First-principles data

Te2S4 [C2/m], light: 520, lifetime: 1, gap: HSE06, bands: semilocal by HSE06, with r2SCAN's spin-orbit correction -> calculated band gap in the cell 2.08 eV
MgCdGe2P4 [I-4], light: 520, lifetime: 1, gap: HSE06, bands: semilocal by HSE06, with r2SCAN's spin-orbit correction -> calculated band gap in the cell 2.18 eV
LiCuAl2Te4 [I-4], light: 450, lifetime: 1, gap: HSE06, bands: semilocal by HSE06, with r2SCAN's spin-orbit correction -> calculated band gap in the cell 2.47 eV
cubic ordered In$_{0.125}$Ga$_{0.875}$As [F$\bar{4}$3m, No. 216] by HSE06, with r2SCAN's spin-orbit correction -> calculated band gap in the cell 0.90 eV
monoclinic CdZn$_2$TeSe$_2$ [Cc, No. 9] by HSE06, with r2SCAN's spin-orbit correction -> calculated band gap in the cell 1.78 eV
orthorhombic LiGaAl$_2$As$_2$Se$_2$ [Pmc2$_1$, No. 26] by HSE06, with r2SCAN's spin-orbit correction -> calculated band gap in the cell 2.04 eV
orthorhombic BaTaO$_2$N [Pmc2$_1$, No. 26], light: lamp, lifetime: 1, gap: HSE06, bands: semilocal, shift: -0.6 by HSE06, with r2SCAN's spin-orbit correction and a shift set by hand (remark: with an input set by hand) -> calculated band gap in the cell 1.65 eV; vs experiment: BaTaO2N (cubic perovskite, Pm-3m): band gap 1.8 eV (powder, diffuse reflectance)
CdZn4Te5 [I-4] by HSE06, with r2SCAN's spin-orbit correction -> calculated band gap in the cell 1.79 eV